Simulation summary

- Pb2P2S6 (lead hexathiohypodiphosphate) in P21/c, No. 14: r2SCAN meta-GGA magnetic moment 0.0 μB/atom
- Bi2O2S in R-3: r2SCAN+D4 ρ_calc 8.14 g/cm³, formation energy with respect to competing phases 22 meV per atom
- LiCuNiF6 in R-3, No. 148, transition: Curie: PBE force theorem, Monte Carlo Curie temperature from the magnetic force theorem 370 K
- LaCo2 in P6/mmm, No. 191: r2SCAN meta-GGA volume per atom 20 A^3/atom
- GdCo4B in P6/mmm, No. 191: r2SCAN meta-GGA ρ_calc 8.99 g/cm³, formation energy with respect to competing phases 49 meV per atom, cohesive energy per atom 5.04 eV per atom, electronic density of states at the Fermi level N(EF) 0.99 per eV per atom
- Li4NiMoO6 in C2: GGA-PBE largest atom-resolved magnetic moment 1.52 μB, magnetic polarization J 0.22 T, energy of the lowest non-ferromagnetic order relative to the ferromagnetic state -0.1 meV per magnetic atom
- stannite copper manganese tin sulfide in I-42m, No. 121: r2SCAN meta-GGA magnetic moment 0.0 μB/atom; vs measured: saturation moment per atom = 0.5875 μB (in a saturating field, 1.4 K, vibrating-sample magnetometry)
- BaAl2S4 in I-4: HSE06 hybrid DFT calculated bandgap energy 5.0 eV; vs measured: BaAl2S4 (cubic, Pa-3): band gap = 4.1 eV
- ScMgHg2 in Fm-3m, No. 225: r2SCAN meta-GGA volume per atom 21 A^3/atom
- YInTe2 in R-3m, No. 166: GGA-PBE volume per atom 34 A^3/atom
- Li6Si2O7 (lithium pyrosilicate) in P-421m, No. 113: r2SCAN+rVV10 calculated minimum vertical gap between the valence and conduction bands 5.25 eV
- AgErSe2 in R-3m, No. 166: HSE06 hybrid DFT (remark: 4f levels left out) calculated minimum vertical gap between the valence and conduction bands 3.00 eV
- Lu2BiO in P4/nmm, No. 129: HSE06 hybrid DFT ΔHf -1.9 eV per atom
- PdPtI4 in C2/c, No. 15: r2SCAN+rVV10 volume per atom 32 A^3/atom
- ZrTiF6 in Fm-3m, No. 225: r2SCAN+U volume per atom 18 A^3/atom; vs measured: volume = 17.29 Å³/atom (diffraction)
- In2Cr3O8 in C2/m, No. 12: a learned potential, on a structure that the potential relaxed and DFT didn't MLIP-relaxed volume (no DFT relaxation) 11.83 A^3/atom, E_f (MLIP energy and geometry, not DFT-relaxed) -1.955 eV per atom, energy relative to competing phases from a machine-learning potential, on a geometry optimized with the potential but not with DFT 136 meV per atom